SnBaGe2 (No. 63), (001) slab, 10.4 Å film by LDA -> D(E_F) 0.189 states/eV per atom
CeAl3 (cerium trialuminide), (111) slab, about 10 Å thick, with Mg for the outermost Ce by PBEsol -> electronic DOS in a window of about ±0.2 eV centered on the Fermi energy 0.966 states/eV per atom
Sn2Pb3Si3 (P3m1) by PBE -> volume 32.1 Å3/atom
YLa (No. 194) by PBE -> formation energy 0.04 eV atom⁻¹
Mo2S3Se (No. 11) by r2SCAN+D3(BJ) (remark: doubtful) -> effective mass of electrons 0.63 m₀
ZnMg7S8 (No. 65), bismuth atom occupying a magnesium lattice site (site 1 of 4), 1 in 21 by SevenNet-0+D3(BJ) (machine-learned potential) -> substitutional energy 3.35 eV
SnS2, Se substituting for S in a sheet, 1 in 24 by HSE06+D3(BJ) -> calculated largest energy gap near the Fermi level 2.305 eV, calculated HOMO-LUMO energy gap ΔE_HL 2.305 eV
HfW2TiSi4 (No. 25) by LDA -> electronic DOS in a window of about ±0.4 eV centered on the Fermi energy 0.475 states/eV per atom
CdMgF4 (No. 65), neutral magnesium vacancy defect, under +1.5% of biaxial strain in the (010) plane ({110} on the underlying tetragonal axes), 24-atom cell by PBEsol -> cell spin magnetic moment 2 μ_B, largest on-site spin moment 0.178 μ_B
CuAu-ordered AlGaN2, neutral nitrogen vacancy defect, 32-atom cell by PBEsol -> mean outward relaxation of the nearest neighbours around the defect -0.046 Å, displacement d_max of the most displaced host atom 0.103 Å
Ca2CuO2Cl2 (calcium copper oxychloride) (No. 139), (100) slab, 3.8 Å film by LDA -> calculated E_g 0.00 eV; vs measured: bulk Ca2CuO2Cl2 (I4/mmm): band gap 2.0 eV (single crystal, 77 K, scanning tunnelling spectroscopy)
CoGe2 (P-3m1), (10-10) surface, 5.3 Å film by PBE -> electronic DOS in a window of about ±0.2 eV centered on the Fermi energy 0.742 states/eV per atom, near-E_F spin polarization -29.66 %